compound	space group	system	theory	computed band gap [eV]	lab value
LaBi$_{2}$O$_{4}$Cl	P4/mmm	-	DFT-HSE06	2.2	LaBi2O4Cl (P21/c): band gap = 2.79 eV (powder, optical absorption edge)
ordered W$_{0.5}$Mo$_{0.5}$O$_{3}$	P4mm	-	DFT-r2SCAN	0.5	-
Au$_{2}$ZnSiS$_{4}$	I$\bar{4}$2m	-	rSCAN	0.6	-
cubic AlP	-	-3% [110] uniaxial strain	GW (G0W0 from PBE)	2.1	unstrained AlP (F-43m): band gap = 2.45 eV (300 K, indirect)